When CSi2 (I-4m2) is calculated with LDA, the density of states within about 0.2 eV of the Fermi energy is 0.212 states/eV per atom.
We ran LDA on Au1 Pd1 Zn1 (I4mm, tetragonal) (+1.5% biaxial strain parallel to (001)) and found that its volume per atom is 14.6 Å³/atom.
We ran r2SCAN on Pb2 Si1 (I-4m2, tetragonal) and found that its ρ_calc is 7.258 g/cc, its mean nearest-neighbor separation is 2.761 Å, its a is 4.516 Å, its c-axis length is 19.85 Å and its mean distance d_avg of the 4 nearest atoms from the Si site is 2.724 Å.
We ran PBEsol+DMFT on 1T-VSe2 and found that its max. long-lived d moment (PM state) is 0.627 μB, its maximum instantaneous local moment of a d shell is 1.931 μB and its mass enhancement factor is 1.616.
We ran PBEsol+DMFT on Ca1 Ni2 Si1 (P63/mmc, hexagonal) and found that its max. long-lived d moment (PM state) is 0.039 μB, its maximum instantaneous local moment of a d shell is 0.932 μB and its mass enhancement factor is 1.179.
We ran HSE06 on Ag2CdSiSe3Te (Cm) and found that its lowest zone-centre optic mode frequency (negative when imaginary) is 32.34 cm^-1.
When Ca4Mg2Te5S (C2/m) is calculated with r2SCAN+D3(BJ)-ATM, the ε_∞ (isotropic average) is 6.109 and the long-wavelength index of refraction (isotropic average) is 2.472.
When Ba2 Fe1 La1 O6 (Fm-3m, cubic) is calculated with r2SCAN (remark: not the ground state), the maximum spin magnetic moment on a single atom is 2.567 μB.
We ran HSE06 on Ga1 Mo6 Si1 (Pm-3, cubic) and found that its volume per atom is 14.6 Å³/atom.
We ran LAK on GaAlNP (P-4m2) and found that its calculated E_g (direct) is 0.387 eV.
When ordered Sb2Te0.5Se2.5 (Cm, monoclinic) is calculated with rVV10 (remark: without LO-TO splitting), the maximum zone-center phonon frequency (no LO-TO splitting) is 186 cm^-1.
When Al1 Cl4 Cu1 (Pna21) is measured, the volume is 25.06 Å³/atom (293 K, diffraction). When Al1 Cl4 Cu1 (C2, monoclinic) is calculated with PBEsol (remark: doubtful: it relaxed to a cell whose proportions differ from the given one's by over 8%), the volume per atom is 24.4 Å³/atom.
We ran HISS on Co1 Si2 Zr2 (C2/m, monoclinic) (+0.8% strain applied along the [010] axis) and found that its density of states within about 0.2 eV of the Fermi energy is 0.404 states/eV per atom, its energy relative to the unstrained structure is 0.728 meV/atom and its axial stress under uniaxial loading (tensile positive) is 1.976 GPa.
We ran r2SCAN on Ga1 Gd3 O1 (Pm-3m, cubic) (remark: not the ground state) and found that its total magnetic moment per atom is 4.48 μB per atom.
When Au2 F6 Ra1 (Immm, orthorhombic) is calculated with HSE06, the calculated E_g is 0.00 eV.
When Cu2 S2 Te2 V1 (Cmm2, orthorhombic) is calculated with SCAN+rVV10, the ΔH_f is -0.41 eV per atom.
When MgYPtGe2 (I-4m2) is calculated with PBEsol, the volume per atom is 18.3 Å³/atom.
We ran LDA on Hg4 O1 Te3 (P3m1, trigonal) and found that its density of states within about 0.2 eV of the Fermi energy is 0.154 states/eV per atom.
When pseudowollastonite-type SrSiO3 (+2.4% biaxial strain parallel to (001)) is calculated with PBEsol, the energy relative to the unstrained structure is 5.306 meV/atom and the average in-plane stress (σ_xx + σ_yy)/2 (tensile > 0) is 2.337 GPa.
When C1 N2 Ti1 V2 (P3m1, trigonal) is calculated with r2SCAN, the ΔH_f is -1.00 eV per atom.
We ran PBEsol on cubic CaZrF6 (Fm-3m) and found that its volume per atom is 19.3 Å³/atom.
When O6 Se1 Sn1 Zn1 (P312, trigonal) is calculated with r2SCAN, the lowest zone-centre optic mode frequency (negative when imaginary) is 113.5 cm^-1, the ε_∞ (isotropic average) is 4.175 and the long-wavelength index of refraction (isotropic average) is 2.043.
When As1 In3 Se4 Zn1 (P1, triclinic) is calculated with PBEsol, the lowest zone-centre optic mode frequency (negative when imaginary) is 59.36 cm^-1.
When Hf1 N3 Zr2 (P-6m2, hexagonal) is calculated with PBEsol (remark: without LO-TO splitting), the maximum zone-center phonon frequency (no LO-TO splitting) is 650 cm^-1.
When MgLaMn2Al (I-4m2) is calculated with PBEsol, the transverse sound velocity v_t of the polycrystalline aggregate is 2.644 km/s and the Debye temperature from elastic wave velocities is 330.4 K.
When Br6 Ca2 In1 K1 (R3, rhombohedral) is calculated with MACE-MPA-0 (machine-learned potential), the volume per atom is 36.2 Å³/atom.
When Mg1 Pb1 Se2 (Pmn21, orthorhombic) is calculated with SCAN+rVV10, the ΔH_f is -0.87 eV per atom.
We ran r2SCAN on N4 Nb1 Ru1 Ti2 (P3m1, trigonal) and found that its density of states within about 0.2 eV of the Fermi energy is 0.536 states/eV per atom.
Measurements on unstrained Hf1 O2 (phase not stated) find an electronic permittivity of 4 (refractive index squared) and a refractive index of 2.08 (at 480 nm). We ran PBEsol on Hf1 O2 (Pca21, orthorhombic) (under +1.2% shear between [100] and [010]) and found that its lowest zone-centre optic mode frequency (negative when imaginary) is 119.6 cm^-1, its ε_∞ (isotropic average) is 5.133 and its long-wavelength index of refraction (isotropic average) is 2.266.
We ran rMS-RPBEl on Sr2PtZn (Amm2) and found that its volume per atom is 29.7 Å³/atom.
When Cd1 Mg2 Pd3 Zn2 (Immm, orthorhombic) is calculated with HSE06, the calculated E_g is 0.00 eV.
When RbCa2Cl5 (Immm) (at 1.5 GPa) is calculated with PBEsol (remark: without LO-TO splitting), the maximum zone-center phonon frequency (no LO-TO splitting) is 275 cm^-1.